Computed values

Formula  Symmetry  System  Method  Volume [Å³ per atom]  observed
PbBeZnSe$_{3}$  P3m1, trigonal  -  PET-OMat-S (machine-learned potential)  25.5  -
AgCu  R-3m  -1.5% uniaxial strain along [0001]  SCAN+rVV10  14.2  -
SrMgSi  Pnma  -2% uniaxial strain along [100]  hybrid DFT (HSE06)  24.9  -
Pt$_{2}$Co$_{7}$Ni  P3m1, trigonal  under an applied pressure of 20 GPa  SevenNet-l3i5 (machine-learned potential)  11.3  -
CoPd$_{5}$Si$_{3}$  I-4m2, tetragonal  -  HSE12s  14.5  -
NaC  Fm-3m, cubic  -  DFT (r2SCAN)  15.9  NaC (I41/acd): volume 18.29 Å³/atom (diffraction)
SrMoS4  I41/amd  -  DFT-PBEsol  28.1  -
ScAg5  C2/m  -  DFT (r2SCAN)  17.9  -
Fe$_{2}$PtPd$_{4}$Ni$_{5}$  Pm, monoclinic  +0.75% biaxial strain parallel to (001)  MACE-MPA-0 (machine-learned potential)  13.3  -
stannite Cu$_{2}$ZnSiTe$_{4}$  I-42m, tetragonal  +0.8% biaxial strain parallel to (001)  hybrid DFT (HSE06)  27.1  -
B19 TiPd  Pmma, orthorhombic  uniaxial strain ∥ [001]: +1%  SOGGA  15.0  unstrained TiPd (Pm-3m): volume 16.08 Å³/atom (diffraction)
Cs$_{2}$CrClBr$_{5}$  I4mm, tetragonal  -1.2% biaxial strain parallel to (001)  DFT (r2SCAN)  32.9  -
pyrochlore Lu2V2O7  Fd-3m  at 4 GPa  SevenNet-0 (machine-learned potential)  11.1  -
CoNi$_{3}$Ge$_{2}$  P4mm, tetragonal  +1.6% biaxial strain parallel to (001)  DFT-PBEsol  12.0  -
B$_{2}$Al$_{5}$As$_{4}$Bi$_{3}$  R3m, rhombohedral  -  PET-OMat-S (machine-learned potential)  24.4  -
Ti$_{2}$Ag$_{3}$  Cmcm, orthorhombic  -  EAM (force field)  17.6  -
Nb$_{4}$VRh$_{5}$  P4/mmm, tetragonal  +0.75% biaxial strain parallel to (001)  DFT (r2SCAN)  15.3  -
ordered Sn$_{0.5}$Si$_{0.5}$O$_{2}$  P4$_{1}$22, tetragonal  -  OFR2  22.1  -
HgCd2SSe2  Imm2  -  PET-OMat-S (machine-learned potential)  28.9  -
Hf2FeZn  P4/mmm  -  PET-OMat-S (machine-learned potential)  16.9  -
La2Rh4PtBi3  P-4m2  -  DFT (r2SCAN)  22.2  -
Ti$_{3}$Si$_{4}$C$_{7}$  R3m, rhombohedral  +1.6% biaxial strain parallel to (0001)  SevenNet-l3i5+D3(BJ) (machine-learned potential)  11.5  -
AuCu$_{5}$  Pmmn, orthorhombic  -  DFT-PBEsol  12.4  -
Hg$_{3}$Zn$_{4}$Te$_{7}$  R3m, rhombohedral  -3% biaxial strain parallel to (0001)  Stillinger-Weber (force field)  29.5  -